[DFT (r2SCAN)] WLi4O5 (I4, tetragonal) (remark: doubtful: two programs disagree under PBEsol): theoretical electronic band gap = 3.73 eV [measured: WLi4O5 (P-1): band gap 4.12 eV (powder, UV-Vis diffuse reflectance)]
[r2SCAN+rVV10] Ge2MnTe4 (R-3m, rhombohedral), under biaxial strain of +1.5% in the (0001) plane: perpendicular strain ε⊥ along the (0001) normal = -1.174 %
[rSCAN] AuCu (Pm-3m), on the lattice of PdCu: density of states within about 0.2 eV of the Fermi energy = 0.268 states/eV per atom, average electron speed at the Fermi level = 11.99 10⁵ m/s
[MS-PBEl] ScRuZn5 (P4/mmm), -1.2% biaxial strain in the (001) plane: density of states within about 0.2 eV of the Fermi energy = 0.564 states/eV per atom
[DFT (PBEsol)] PtKO6I (P312, trigonal): lattice constant c = 5.996 Å, ρ = 5.415 g/cc
[LDA+SOC] MoW (Cmme, orthorhombic): density of states within about 0.2 eV of the Fermi energy = 0.568 states/eV per atom, average electron speed at the Fermi level = 6.786 10⁵ m/s
[DFT (PBEsol)] AlIrO4 (I4_1md, tetragonal), under 7.5 GPa: density of states within about 0.4 eV of the Fermi energy = 0.315 states/eV per atom
[DFT (r2SCAN)] Ta2Ca2O7 (Fd-3m, cubic): ν_VRH = 0.232, longitudinal wave speed cL in a polycrystal = 6.913 km s⁻¹, vt (polycrystal) = 4.085 km s⁻¹, Debye temperature from elastic constants = 573.4 K
[hybrid DFT (HSE06)] IrW (Cmmm, orthorhombic), +1.5% [001]/[100] shear strain: density of states within about 0.2 eV of the Fermi energy = 0.536 states/eV per atom, average electron speed at the Fermi level = 4.838 10⁵ m/s, E_strain = 2.014 meV atom⁻¹, τ = 2.915 GPa
[MACE-MPA-0 (machine-learned potential)] BiCu2LaO2Se2 (P4mm, tetragonal): lowest zone-center optical phonon frequency (negative if imaginary) = 27.40 1/cm
[DFT-LDA] C48H20Cl4 (P-1, triclinic), under 4 GPa: theoretical lowest direct band-gap energy E_dir = 1.963 eV
[DFT (r2SCAN)] TlCaO3 (Pm-3m, cubic): formation energy = -1.25 eV atom⁻¹